Simulation summary

NiAs-type nickel bismuthide | LDA | volume: 18.3 Å³/atom
trigonal Zn6Te5S (P31m) | LDA | volume: 26.2 Å³/atom
hexagonal MnNiP (P-62m), +3% biaxial strain in the (0001) plane | LDA | volume: 10.9 Å³/atom
simple cubic bismuth, at 3 GPa | r2SCAN+rVV10 | volume: 32.4 Å³/atom; vs expt.: Bi (R-3m) at ambient pressure: volume = 34.99 Å³/atom (4 K, diffraction)